Computed values

crystal; symmetry; system; theory; remark; result; measured
PbHf3Si4O16; P-4m2; -; r²SCAN+rVV10; -; enthalpy of formation -3.13 eV atom⁻¹; -
Ta4Sb7Se17; P3; -; r²SCAN+D4; -; "volumetric mass density 6.67 g cm⁻³; energy relative to the most stable decomposition products 60 meV per atom; N(EF) 0.21 per eV per atom"; -
Sn2Nb3O9; I23; -; r2SCAN meta-GGA; -; volume 13.8 Å^3/atom; -
KAg23Ni7InF48; P-1; -; r²SCAN+U; -; volume 13.6 Å^3/atom; -
Rb3RhIrI9; P-6m2; -; vdW-DF-cx; -; net magnetic moment μ 0.00 Bohr magnetons per atom; -
Mg23ZnSb4As4N8; P4/mmm; -; r2SCAN meta-GGA; -; enthalpy of formation -0.79 eV atom⁻¹; -
ErCo3B2; P6/mmm; -; r2SCAN meta-GGA; 4f moments left out; "highest magnetic moment on any atom 0.59 μB; spontaneous magnetization 0.05 T; magnitude of the spin polarization at the Fermi level 5 %; energy by which FM order is favored over the best competing order -9 meV per magnetic atom"; saturation moment per atom = 1.483 μB (magnetization at 4.2 K up to 7 T)
Bi2Se; P-3m1; (0001)-oriented surface; DFT (PBEsol); -; work function 4.99 eV; -